Simulation summary

compound	space group	theory	remark	result	expt.
Ba$_{4}$KP$_{3}$	I4/mcm	r2SCAN+rVV10	-	mean atomic volume 33.6 Å3/atom	-
RuNb$_{3}$	Fm-3m	r²SCAN	-	mass density 9.48 g cm⁻³; energy above the convex hull of competing phases 14 meV per atom; E$_{coh}$ 6.63 eV atom⁻¹; density of states at the Fermi level 0.57 per eV per atom	-
GaTi$_{2}$N	P6$_{3}$/mmc	r²SCAN	-	mass density 5.75 g cm⁻³; energy above the convex hull of competing phases -47 meV per atom; density of states at the Fermi level 0.41 per eV per atom	density = 5.75 g/cm³ (hexagonal, from lattice parameters)
orthorhombic TiCaO$_{3}$	Pnma	r2SCAN+U	-	C$_{V}$/V (r2SCAN+U, harmonic, T = 298 K) 2.89 MJ/(m³·K)	-
ZnZrSc	I4mm	r²SCAN	-	ΔE$_{f}$ -0.22 eV atom⁻¹	-
Pb$_{3}$Zr$_{5}$Te	P6$_{3}$/mcm	GGA-PBEsol	-	mean atomic volume 22.6 Å3/atom	-
Ga$_{2}$MgGe$_{2}$O$_{8}$	P2$_{1}$/c	HSE	-	ΔE$_{f}$ -1.98 eV atom⁻¹	-
Th$_{2}$CN$_{4}$	P6$_{3}$/mmc	HSE	-	calculated E$_{g}$^dir 3.13 eV	-
Li3BN2	I4/mmm	r2SCAN+rVV10	-	mean atomic volume 9.9 Å3/atom	Li3BN2 (P42/mnm): volume = 9.45 Å³/atom (diffraction)
ZrSrLi$_{2}$F$_{8}$	I-4	r²SCAN	-	average lattice thermal conductivity κ$_{L}$ at room temperature without isotope scattering (Boltzmann transport equation, r2SCAN) 2.55 W m-1 K-1; four-phonon contribution to the total scattering rate of heat-carrying phonons at room temperature (BTE, r2SCAN) 10 %	-
Ti$_{2}$BC	C2/m	r²SCAN	the magnetic order is undecided	total magnetic moment per atom 0.00 Bohr magnetons per atom	-
PdSrP	P-6m2	GGA-PBEsol	-	ΔE$_{f}$ -1.03 eV atom⁻¹	-
(211) AlNb$_{12}$SiSb$_{2}$ surface	Fm-3	GGA-PBEsol	-	electron work function 3.89 eV	-
AlB2-type TaB$_{2}$	P6/mmm	GGA-PBEsol	-	ΔE$_{f}$ -0.72 eV atom⁻¹	formation enthalpy = -209.2 kJ/mol (hexagonal, 298 K)
Cu$_{2}$LiSi	Fm-3m	r²SCAN	-	ΔE$_{f}$ -0.21 eV atom⁻¹	-
LaMgZn2	Fm-3m	r²SCAN	-	intrinsic resistivity at 300 K 18.3 μΩ cm	-
ZnNiC$_{4}$N$_{4}$	I-4m2	r²SCAN	-	mean atomic volume 17.5 Å3/atom	-
BeCo$_{2}$Fe$_{2}$B$_{4}$	Immm	r²SCAN	-	G 149 GPa; E 365 GPa	-
LuAgTe2	P3m1	r2SCAN+rVV10	-	minimum optical phonon frequency at q = 0 53 1/cm; maximum vibrational wavenumber 176 1/cm	-
CoNiF$_{4}$	Cmmm	r2SCAN+U	-	mean atomic volume 11.4 Å3/atom	-
Ba5Nb2Pd4	P4/mmm	GGA-PBEsol	-	total magnetic moment per atom 0.00 Bohr magnetons per atom	-
Ag$_{2}$YLa	P4/mmm	r²SCAN	-	calculated E$_{g}$ 0.00 eV	-
LaSi	Cmcm	r²SCAN	-	mean atomic volume 25.8 Å3/atom	LaSi (Pnma): volume = 25.16 Å³/atom (diffraction)
LuIn4P5S20	C2	r2SCAN, of the electrons alone, at long wavelengths	-	birefringence Δn 0.033; real part of the refractive index 2.309	-
tetragonal Na3SbS4	P-421c	r2SCAN+rVV10	-	calculated E$_{g}$ 2.38 eV	-
Ca$_{2}$BN$_{2}$Cl	R-3m	r²SCAN	-	total (electronic + ionic) dielectric constant 7.7	-
antiperovskite SnBa$_{3}$O	-	r²SCAN	-	ΔE$_{f}$ -1.62 eV atom⁻¹	-
CdBaLi$_{7}$	P4/mmm	r2SCAN+rVV10	-	mean atomic volume 25.4 Å3/atom	-
ReBe4Si	F-43m	phonons alone in PBEsol, at 300 K	-	electron MFP at room temperature 5.3 nm	-
B2 CuSc	-	GGA-PBEsol	-	total magnetic moment per atom 0.00 Bohr magnetons per atom	-
GaCaF$_{5}$	C2/c	r2SCAN+rVV10	-	total magnetic moment per atom 0.00 Bohr magnetons per atom	-
Hg$_{2}$O	C2/c	evGW0 from r2SCAN	-	smallest direct gap from eigenvalue self-consistent GW0 1.94 eV	-